First-principles data

Q: What does DFT-PBE give for CoGe (space group Pm-3m)?
A: The density of states within about 0.2 eV of the Fermi energy is 0.597 states/eV per atom, the average band velocity magnitude at E_F is 3.850 10⁵ m/s, the spin polarization around the Fermi energy is -33.13 % and the maximum site-projected spin moment is 0.851 μB.

Task: estimate the GW (G0W0@PBE) result for AlGa2N3 (space group P63mc) (+3.38% shear, axes [0001] and [11-20]).
Answer: calculated E_g^dir 3.765 eV
Experimentally, AlGa2N3 (alloy, P63mc) has a band gap of 4.09 eV (film, photoluminescence peak).

Task: estimate the PBE+D3(BJ) result for rock-salt carborundum (ε_[111] = +3.6%, uniaxial).
Answer: atomic volume 8.4 Å^3/atom
As measured, unstrained SiC (24-layer polytype, R3m) has a volume of 10.37 Å³/atom (diffraction).

Task: estimate the DFT-PBE result for Al10Fe2La (space group Cmcm).
Answer: a-axis length 9.015 Å, lattice parameter b 10.22 Å and unit-cell edge length c 9.075 Å

Task: estimate the LAK result for B2 lithium auride.
Answer: heat of formation -0.56 eV atom⁻¹

Task: estimate the r2SCAN+D3(BJ) result for AsBGaN (space group P-6m2) (external pressure of 2 GPa).
Answer: a-axis length 3.254 Å, unit-cell edge length c 7.023 Å, theoretical density 4.368 g/cm³, mean NN distance 1.879 Å, shortest bond length from B to its first coordination sphere 1.879 Å and longest B bond length in the first coordination shell 1.879 Å

Q: What does DFT-PBE give for ordered EuSe0.5Te0.5 (space group R-3m)?
A: The atomic volume is 31.3 Å^3/atom.

Task: estimate the PBE+D3(BJ) result for B2LiNaO4 (space group I-4) (ε_[110] = -1.2%, uniaxial) (remark: doubtful: the cell isn't fully relaxed).
Answer: harmonic mean of the directional hole effective masses 3.308 m₀, ΔE vs. the undeformed cell 0.709 meV atom⁻¹ and σ (uniaxial, tension positive) -2.264 GPa

Task: estimate the DFT-PBEsol result for NbSe5Ta (space group I4mm).
Answer: atomic volume 38.9 Å^3/atom

Q: What does DFT-PBE give for KLaO6Sn2 (space group P4/mmm) (biaxially strained by -1% in the (110) plane)?
A: The electron band mass is 0.21 m₀.

Task: estimate the DFT-HSE06 result for LiAlO2 (space group P41212).
Answer: calculated E_g^dir 6.488 eV

Task: estimate the DFT-r2SCAN result for ordered PbSe0.8Te0.2 (space group C2/m) (external pressure of 0.5 GPa).
Answer: atomic volume 30.2 Å^3/atom

Task: estimate the DFT-PBEsol result for In2Ni (space group P-3m1).
Answer: density of states within about 0.2 eV of the Fermi energy 0.614 states/eV per atom and average band velocity magnitude at E_F 5.947 10⁵ m/s

Task: estimate the revPBE+D3(BJ) result for disodium carbonate (space group C2/m) (biaxially strained by +1.2% in the (100) plane).
Answer: atomic volume 11.6 Å^3/atom
Experimentally, unstrained Na2CO3 (C2/m) has a volume of 11.52 Å³/atom (diffraction).

Task: estimate the DFT-PBEsol result for C2MoSi (space group P3m1) (biaxially strained by +0.8% in the (0001) plane).
Answer: average band velocity magnitude at E_F 3.532 10⁵ m/s

Task: estimate the vdW-DF-C09 result for NiPdTe4 (space group P2/m) (biaxially strained by +1.5% in the (001) plane).
Answer: density of states within about 0.2 eV of the Fermi energy 0.506 states/eV per atom, ΔE vs. the undeformed cell 3.906 meV atom⁻¹ and mean in-plane stress σ_∥ (positive = tensile) 1.575 GPa